DFT results

- RbSbF₆ (R3̄, #148): MS2 calculated energy band gap 5.73 eV
- Bi-I: r2SCAN meta-GGA mean atomic volume 36.6 Å^3/atom [experiment: volume 35.38 Å³/atom (diffraction)]